DFT results

## CsY3F10 (space group Fm-3m)
HSE06 results
computed Eg: 9.52 eV

## Ce6MgN8 (space group Fm-3m)
HSE06 results
computed Eg: 0.00 eV

## KPO3 (space group P213)
BEEF-vdW results
computed Eg: 4.90 eV

## BaAg2SiTe4 (space group I-42m)
HSEsol results
computed Eg: 0.59 eV

## SrGeO3 (space group P-1)
HSE06 results
computed Eg: 5.25 eV
expt.: SrGeO3 (cubic perovskite, Pm-3m): band gap 2.8 eV

## Sr2ZnO3 (space group Immm)
HSE06 results
computed Eg: 2.41 eV

## Hf3SnO2(AsO4)4 (space group C2/m)
HSE06 results
computed Eg: 4.96 eV

## AgWO3 (space group Pm-3m)
r²SCANh results
computed Eg: 0.00 eV

## Li17MnTiTa17O36 (space group Cm)
HSE06 results
computed Eg: 2.45 eV

## NdCdAsO (space group P4/nmm)
HSE06 results
remark: 4f levels left out
computed Eg: 1.68 eV

## CoF2 (space group P42/mnm)
r²SCAN+U results
computed Eg: 3.83 eV

## LiCa2ICl3F (space group P-1)
HSE06 results
computed Eg: 6.12 eV

## BaAgScSe3 (space group Cmcm)
DD-r²SCANH with spin-orbit coupling results
computed Eg: 1.88 eV

## CaY2O4 (space group Pnma)
HSE06 results
computed Eg: 5.31 eV

## ZrTc4Ge2 (space group P42/mnm)
r2SCAN results
computed Eg: 0.00 eV

## Sr2IrTaO6 (space group P21/c)
HSE06 results
computed Eg: 3.17 eV

## NbZn2Al (space group P4/mmm)
r2SCAN results
computed Eg: 0.00 eV

## SrFeO4 (space group I41/a)
HSE06 results
computed Eg: 3.08 eV

## Rb2Ti3InBi4 (space group R-3m)
r²SCAN+rVV10 results
computed Eg: 0.00 eV

## Ir4SnSb3 (space group Pmmn)
r2SCAN results
computed Eg: 0.00 eV

## Sr16Bi7PdPtSc7O48 (space group P-1)
r²SCANh results
computed Eg: 1.68 eV

## Be3Si3B2As8 (space group P-4)
HSE06 results
computed Eg: 1.48 eV

## RHO-type zeolite SiO2
BEEF-vdW results
computed Eg: 5.41 eV
expt.: SiO2 (phase not stated): band gap 9.0 eV (indirect)

## BaTe (space group Cmcm)
HSE06+D3 results
computed Eg: 1.86 eV

## Cr2TiO8 (space group P-3m1)
HSE06 results
computed Eg: 2.78 eV

## Cu3ScS3 (space group P63/mmc)
HSE06 results
computed Eg: 0.00 eV
expt.: Cu3ScS3 (trigonal, P-3): band gap 1.86 eV (thermal gap from conductivity)

## BaLu2S4 (space group Pnma)
HSE06 results
computed Eg: 2.56 eV

## CdZnSe2 (space group P-4m2)
HSE06+D3 results
computed Eg: 1.91 eV
expt.: CdZnSe2 (alloy, F-43m): band gap 2.1 eV (experimental value quoted from Adachi's 2009 compilation)

## Ge6Si6PS26 (space group P1)
r²SCANh results
computed Eg: 1.52 eV

## ZrTaVCo3Sn2Bi (space group Cm)
HSE06 results
computed Eg: 1.37 eV

## ScSeBr (space group Pmmn)
DD-r²SCANH with spin-orbit coupling results
computed Eg: 2.74 eV

## LuHf2Re6 (space group R-3m)
r2SCAN results
computed Eg: 0.00 eV